## tetragonal MnFeZn₄ intermetallic (P4/mmm, #123)
DFT-PBEsol results
min. optical phonon freq. at Γ (imag. as negative): 73.78 cm-1

## MgSe (P42/mnm)
DFT (LDA) results
computed energy band gap: 2.3 eV
experimental value: MgSe (zinc blende, F-43m): band gap 4.05 eV (300 K)

## orthorhombic Cd₃ZnS₂Te₂ (Fmm2, #42)
DFT-r2SCAN results
volume: 28 Å3/atom

## rhombohedral Pb₃FeSeTe₃ (R3m, #160)
DFT-r2SCAN results
remark: not the ground state
volume: 30 Å3/atom

## trigonal In₄P₂AsSb (P3m1, #156)
PET-OMat-S (machine-learned potential) results
min. optical phonon freq. at Γ (imag. as negative): 30.74 cm-1

## rhombohedral Zn₅S₂Se₂Te (R3m, #160)
DFT-HSE06 results
volume: 23 Å3/atom

## SrSb2Sc2O7 (R32)
r2SCAN+D3(BJ) results
remark: without LO-TO splitting
highest Γ-point phonon frequency: 820 cm-1

## K2HgSnSe4 (I-42m), +1.5% biaxial strain in the (001) plane
DFT-r2SCAN results
computed energy band gap: 2.0 eV
experimental value: unstrained K2HgSnSe4 (tetragonal): band gap 2.01 eV

## Ti2Ru5Ir (Amm2)
HSEsol results
computed energy band gap: 0.0 eV

## tetragonal lithium barium telluride Li₂BaTe₂ (I4/mmm, #139)
DFT-PBEsol results
C13: 19.47 GPa
C33: 57.15 GPa
C44: 15.55 GPa
ν (Hill average): 0.261
longitudinal acoustic velocity (polycrystalline average): 3.412 km s⁻¹
transverse elastic wave velocity in the polycrystal: 1.939 km s⁻¹

## tetragonal Au₄Cr intermetallic (I4/m, #87)
DFT-r2SCAN results
remark: not the ground state
min. optical phonon freq. at Γ (imag. as negative): 65.13 cm-1

## monoclinic BeCsBrCl₂ (Cc, #9)
DFT-r2SCAN results
shortest bond length from Cs to its first coordination sphere: 3.551 Å
maximum first-shell bond length around cesium: 3.673 Å

## tetragonal potassium aluminum hydride K₂AlH₅ (P4/mmm, #123)
HISS results
min. optical phonon freq. at Γ (imag. as negative): 100.7 cm-1

## Ti4Co2Al3Ga3 (I4/mmm)
r2SCAN+SOC results
density of states within about 0.4 eV of the Fermi energy: 0.626 states/eV per atom
highest spin magnetic moment among all atomic sites: 0.689 μB
maximum absolute m_orb over all atomic sites: 0.022 μB

## tetragonal Mg₃Pt₂Ag intermetallic (P4/mmm, #123)
AM05 results
density of states within about 0.2 eV of the Fermi energy: 0.261 states/eV per atom

## Cs3SeO4H (P-43m)
SG4 results
volume: 25 Å3/atom

## orthorhombic RuAsP (Pmn2₁, #31), ε_biax = +1% in the (001) plane
PET-OMat-S+D3(BJ) (machine-learned potential) results
volume: 16 Å3/atom

## NbMoVCrC2 (P4mm)
DFT-HSE06 results
computed energy band gap: 0.0 eV

## rhombohedral In₃BP₄ (R3m, #160), lattice fixed to that of Ga₃BP₄
DFT-r2SCAN results
density of states within about 0.2 eV of the Fermi energy: 0.024 states/eV per atom

## tetragonal lanthanum magnesium zinc nitride La₂MgZnN (P4/mmm, #123)
AM05 results
remark: without LO-TO splitting
highest Γ-point phonon frequency: 543 cm-1

## cubic RuNiAg₂ intermetallic (Fm3̄m, #225)
LDA (VWN) results
magnetic moment: 0.6 μB/atom

## anti-rutile Ti₂N, ε_biax = -1% in the (110) plane
DFT-r2SCAN results
min. optical phonon freq. at Γ (imag. as negative): 73.16 cm-1

## tetragonal AgCuIn₂ intermetallic (I4/mmm, #139)
DFT-r2SCAN results
ΔH_f: 0.1 eV/atom

## rocksalt CdS (Fm3̄m, #225), ε_biax = +1% in the (001) plane
PET-OMat-S (machine-learned potential) results
volume: 21 Å3/atom
experimental value: unstrained CdS (F-43m): volume 24.81 Å³/atom (diffraction)